{"formula": "KV2O4(IO3)3", "sg": "Ima2", "xc": "DFT-PBE", "calculated minimum vertical gap between the valence and conduction bands [eV]": 1.64}
{"formula": "LuMnO3", "sg": "P63cm", "xc": "DFT-PBEsol", "calculated minimum vertical gap between the valence and conduction bands [eV]": 0.56, "measured": "LuMnO3 (P63cm): smallest direct gap 1.5 eV (film, direct Tauc plot)"}
{"formula": "cubic BaF2", "sg": "Fm-3m", "xc": "vdW-DF2", "calculated minimum vertical gap between the valence and conduction bands [eV]": 6.27, "measured": "smallest direct gap 11.0 eV (fluorite, single crystal, Γ15-Γ1 interband transition, above exciton peak, reflection spectra)"}
{"formula": "tetragonal thallium monoselenide", "sg": "I4/mcm", "case": "r2SCAN+rVV10 optimized structure", "xc": "r²SCANh", "calculated minimum vertical gap between the valence and conduction bands [eV]": 1.25, "measured": "smallest direct gap 1.05 eV (along c, polarised optical measurement)"}